First-principles data

formula & symmetry & system & theory & calculated bandgap [eV] & experimental value \\
\hline
ordered Al0.25Ga0.75N & - & two-dimensional structure & HSE & 3.62 & - \\
AlF3 & Pm-3m & - & HSE06@PBE & 9.87 & AlF3 (R-3c): band gap 11.0 eV (approximate value) \\
MgZnO2 & P3m1 & (11-20) surface, 6.6 Å film & PBE0@PBE & 4.68 & Mg0.5Zn0.5O (alloy): band gap 4.5 eV (film) \\
SnS2 & Fd-3m & (001) surface, 7.9 Å film & HSE06@PBE & 1.93 & bulk SnS2 (P-3m1): band gap 2.28 eV (single crystal, 300 K, indirect, XPS and IPES) \\
CsI3 & Pnma & - & PBE0@PBE & 3.36 & band gap 1.79 eV (single crystal) \\
Pb2ZrTiO6 & Pmm2 & - & B3LYP & 3.91 & - \\
HfSTe & P3m1 & two-dimensional structure, 2 ML & rev-vdW-DF2 & 0.00 & - \\
hexagonal-diamond Ge & P63/mmc & (10-10) surface, 3.5 Å film, hydrogen-capped & GGA-PBE & 1.48 & - \\